Calculated properties

Task: estimate the r2SCAN0 result for lithium ytterbium tungsten oxide (LiYbW2O8) in P2/c, no. 13.
Answer: length of lattice vector a 4.933 Å, lattice parameter b 5.842 Å, c 10.798 Å and unit cell parameter beta 114.66 °

Task: estimate the HSEsol result for sodium barium copper sulfide (NaBa2Cu3S5) in C2/m, no. 12.
Answer: computed band gap 1.6 eV

Q: What does r2SCAN+rVV10 give for alpha-tungsten monoboride?
A: The binding energy per atom relative to free atoms is 7.74 eV/atom.
Measurements on it find a cohesive energy of 7.73 eV per atom (tetragonal, atomization energy from thermochemical data at 298 K).

Task: estimate the rVV10 result for kagome-staircase nickel orthovanadate.
Answer: elastic modulus C33 215 GPa, elastic modulus C44 57.8 GPa and elastic modulus C66 60.9 GPa

Task: estimate the rVV10 result for ytterbium silver germanide (YbAgGe) in P-62m, no. 189.
Answer: formation energy -0.5 eV/atom

Q: What does r2SCAN+rVV10 give for Rh2FeSn in I4/mmm?
A: The cell volume per atom is 15 Å^3/atom.

Task: estimate the RPBE result for Sc5Ge3 in P63/mcm.
Answer: length of lattice vector a 8.036 Å and c 5.971 Å
In experiments on it, a = 7.94, c = 5.88 Å (hexagonal).

Q: What does AM05 give for Fe2BP3O12 in P63/m, no. 176 (remark: in its own antiferromagnetic order)?
A: The total magnetic moment per atom is 0.0 μB per atom.

Task: estimate the optB86b-vdW result for tetragonal cerium dicarbide.
Answer: cell volume per atom 15 Å^3/atom
As measured, CeC2 (I4/mmm) has a volume of 16.21 Å³/atom (diffraction).

Task: estimate the PBE0 result for potassium chromate in Pnma, no. 62.
Answer: ion-clamped dielectric constant 2.54

Q: What does revTPSS give for rock-salt niobium carbide?
A: The cell volume per atom is 11 Å^3/atom.
As measured, NbC (Fm-3m) has a volume of 11.16 Å³/atom (diffraction).

Task: estimate the OFR2, Reuss's bound, as under hydrostatic pressure result for 2H-gallium(II) sulfide.
Answer: bulk modulus B0 15 GPa
Experiment gives GaS (P63/mmc) a bulk modulus of 37 GPa.

Q: What does PBEsol give for chromium(III) sulfate in R-3, no. 148?
A: The spin moment of chromium is 2.33 Bohr magnetons.

Q: What does PBEsol give for rock-salt rubidium fluoride?
A: The TO phonon frequency at Γ is 147 cm⁻¹.
In experiments on it, the zone-centre TO phonon is 163 cm⁻¹ (NaCl structure, 80 K, inelastic neutron scattering).

Task: estimate the r2SCAN0 result for KLuW2O8 in C2/c (remark: the highest of several in any direction).
Answer: ωLO(q → 0) 989 cm⁻¹

Q: What does LDA give for 8H hexagonal perovskite LiBa4Ta3O12?
A: The cell volume per atom is 13 Å^3/atom.
Measurements on LiBa4Ta3O12 (P63mc) find a volume of 13.91 Å³/atom (diffraction).